Simulation summary

CaSn2Ru(SO4)6 [R3], pH: 7 by a Pourbaix diagram (r2SCAN, with tabulated energies of ions and oxides) => aqueous decomposition free energy ΔG_pbx at 1.23 V and pH 7 0.35 eV/atom, mole fraction of constituent elements other than O and H leached or evolved as gas at 1.23 V, pH 7 70 %, Pilling–Bedworth ratio for the O-containing solids formed at pH 7 and 1.23 V 0.2
(0001)-oriented As8 Sb3 Si8 surface [P-3] by r2SCAN+D4 => surface energy 0.09 J/m²
Al2 O5 Pb2 [Pbam] by r2SCAN => volume 14.5 Å3/atom
HgSn9Se18 [R-3m] by r2SCAN+rVV10 => D_calc 5.89 g/cm³, energy above the convex hull of competing phases 41 meV/atom, cohesive energy 3.27 eV/atom, density of states at the Fermi level 0.30 per eV per atom
(001)-oriented Ag1 Cu1 Nb1 surface [Cmme], sites: 1 by RPA, on RPBE's structures => RPA adsorption energy of O 2.10 eV
C4 Hf2 Pb2 Sn1 Zr4 [P3m1] by r2SCAN => volume 17.3 Å3/atom
Cu1 N1 Sr1 [Pnma] by r2SCAN => volume 17.7 Å3/atom; vs measured: volume = 17.92 Å³/atom (diffraction)
Ir1 Li1 O6 Te1 [P-31c] by r2SCAN => largest atomic magnetic moment 0.79 Bohr magnetons, μ_0M 0.00 T, absolute spin polarisation at the Fermi level 0.00 %, E(lowest non-FM order) − E(FM) -5 meV per magnetic atom
Be1 N2 W1 [R3m] by HSE06 => computed E_gap 1.88 eV
C12 Ti6 V7 [R-3], H at an interstitial site by r2SCAN => E_bind (single H interstitial) 0.54 eV, effective volume of one added hydrogen atom 0.4 Å³, net cell magnetic moment change ΔM for one added H atom 0.00 Bohr magnetons
(210)-oriented K2 Pd6 Si1 surface [Fm-3m] by r2SCAN => E_vac − E_F 3.01 eV
(01-15)-oriented Ga1 Pt1 Si1 surface [R-3m] by r2SCAN (remark: perhaps lowered by a distortion) => surface energy 1.09 J/m²
Al1 In1 S2 Se4 Si2 [I4/mcm] by r2SCAN+rVV10 => volume 27.9 Å3/atom
Cl2 Hg3 Te2 [I213] by r2SCAN+rVV10 => G 9 GPa, Young modulus 24 GPa
As1 K1 Sn1 [P63mc] by HSE06 => computed lowest direct bandgap 0.85 eV, computed electronic band gap E_g with SOC included 0.79 eV; vs measured: band gap = 0.65 eV (powder, diffuse reflectance)
Gd3BiO6 [R-3] by r2SCAN => bulk modulus K 104 GPa
Co5 Mn1 Pt4 [P-1] by r2SCAN => volume 13.2 Å3/atom
O1 Ta1 [Pm-3m] by r2SCAN => G 180 GPa, Young modulus 446 GPa
Ge8 Ir8 K3 Na1 Zn4 [P4mm] by r2SCAN+rVV10 => G 30 GPa, Young modulus 75 GPa
N1 Ta1 [I41md] by r2SCAN => G 270 GPa, Young modulus 648 GPa; vs measured: N1 Ta1 (hcp): Young's modulus = 575.6 GPa
(10-17)-oriented B2 Ni1 O6 Th1 surface [R-3] by r2SCAN+U => surface energy 1.02 J/m²
O4 P1 Sb1 [P21/m] by HSE06 => computed E_gap 5.46 eV
Cs2 Ge1 Mg1 Te4 [Fddd] by HSE06 => computed lowest direct bandgap 1.37 eV, computed electronic band gap E_g with SOC included 1.20 eV
Mn3 Pt5 [Cmmm] by r2SCAN => bulk modulus K 200 GPa